Computed values

We ran PBEsol on Cu3Au-type PtNi3 and found that its magnetization M is 0.59 Bohr magnetons per atom. In the lab, it shows a saturation moment per atom of 0.415 μB (Cu3Au type, 0 K, ordered state).
We ran PET-OMat-S (machine-learned potential) on trigonal RbLaSnBr6 [No. 149] (biaxial ε_∥ = -1%, (11-20) plane) and found that its strain-induced change in total energy is 0.290 meV per atom and its avg. in-plane stress (+ = tension) is -0.105 GPa.
When tetragonal zinc silicate [No. 121] is calculated with r2SCAN, the mean atomic volume is 12.3 Å³ per atom. In the lab, Zn2SiO4 (R-3) shows a volume of 12.52 Å³/atom (diffraction).
When tetragonal MnPt5 [No. 123] is calculated with r2SCAN (remark: not the ground state), the calculated density is 18.83 g/cc, the average nearest-neighbor distance is 2.744 Å, the a-axis lattice constant is 2.786 Å, the c-axis lattice parameter is 11.71 Å and the average nearest-neighbor distance at the 12-coordinate Pt site is 2.786 Å.
We ran PBEsol on tetragonal LaY2Cu [No. 123] and found that its wavenumber of the lowest-lying optical phonon at the Brillouin zone centre (negative if imaginary) is 76.84 cm^-1.
We ran r2SCAN+D3(BJ) on tetragonal MgAl2SnAs4 [No. 121] and found that its mean atomic volume is 24.7 Å³ per atom.
When orthorhombic strontium metasilicate [No. 19] (fixed BaSiO3 cell) is calculated with HSE06, the calculated minimum vertical band gap is 6.115 eV.
We ran MS1 on monoclinic CaSi2O5 and found that its mean atomic volume is 10.2 Å³ per atom. Measurements on it find a volume of 10.00 Å³/atom (diffraction).
When tetragonal RuWCN [No. 109] (fixed TiWCN cell) is calculated with r2SCAN+SOC, the electronic DOS in a window of about ±0.2 eV centered on the Fermi energy is 0.848 states/eV per atom.
We ran PET-OMat-S (machine-learned potential) on orthorhombic CaLa2PtAl3Ge2 [No. 38] and found that its bulk modulus B is 71 GPa.
When rhombohedral PdAu2In4 [No. 166] is calculated with AM05, the calculated band gap is 0.00 eV.
We ran GW (G₀W₀@r2SCAN) on monoclinic MgZnCd2Te4 [No. 8] (biaxial ε_∥ = +1.5%, (010) plane) and found that its calculated minimum vertical band gap is 2.074 eV.
When tetragonal Pb3Si5 [No. 121] is calculated with r2SCAN+rVV10, the mean atomic volume is 27.0 Å³ per atom.
When rhombohedral Sr2RuGa [No. 160] (biaxial ε_∥ = +0.75%, (0001) plane) is calculated with HSE06 (remark: without LO-TO splitting), the highest phonon wavenumber at q = 0 (without LO–TO splitting) is 234 cm^-1.
We ran HSE06 on tetragonal Zr2RhNiCu2Al2 [No. 115] and found that its electronic DOS in a window of about ±0.2 eV centered on the Fermi energy is 0.475 states/eV per atom.
When trigonal CdZn3S3Te [No. 156] (+0.75% [1-100] uniaxial strain) is calculated with PBEsol, the calculated minimum vertical band gap is 0.149 eV.
When cubic zinc sulphide (+1% [001] uniaxial strain) is calculated with vdW-DF3-opt1, the mean atomic volume is 19.3 Å³ per atom. Measurements on unstrained ZnS (F-43m) find a volume of 19.84 Å³/atom (diffraction).
When tetragonal ScZrTe [No. 129] is calculated with HSE06 (remark: doubtful: it includes the strain energy of another functional's geometry), the ΔE_f is -0.85 eV per atom.
When trigonal MgScZr [No. 156] is calculated with r2SCAN, the out-of-plane (c-axis) ρλ product is 35.13 10⁻¹⁶ Ω m².
When tetragonal Cs2MoOBr5 [No. 107] (+3% (001) biaxial strain, out-of-plane dimension fixed) is calculated with CHGNet 0.3.0 (machine-learned potential) (remark: without LO-TO splitting), the highest phonon wavenumber at q = 0 (without LO–TO splitting) is 786 cm^-1.
We ran PBEsol on tetragonal Sc2ZrTiCu8 [No. 139] (fixed Sc2ZrTiAg8 cell) and found that its electronic DOS in a window of about ±0.4 eV centered on the Fermi energy is 0.534 states/eV per atom, its spin polarization ratio near the Fermi energy is 9.68 % and its highest spin magnetic moment among all atomic sites is 0.541 μ_B.
When D022 TaNi3 (-3.6% (001) biaxial strain, out-of-plane dimension fixed) is calculated with BEEF-vdW, the electronic DOS in a window of about ±0.2 eV centered on the Fermi energy is 0.353 states/eV per atom, the ⟨v_F⟩ is 4.588 10⁵ m/s, the strain-induced change in total energy is 55.34 meV per atom and the avg. in-plane stress (+ = tension) is -21.25 GPa.
When cubic ZrFe5 [No. 216] (at 5 GPa) is calculated with PBEsol, the magnetization M is 1.63 Bohr magnetons per atom.
When orthorhombic HfPd2 [No. 71] (fixed TaPd2 cell) is calculated with r2SCAN, the room-temperature resistivity is 13.8 uOhm cm.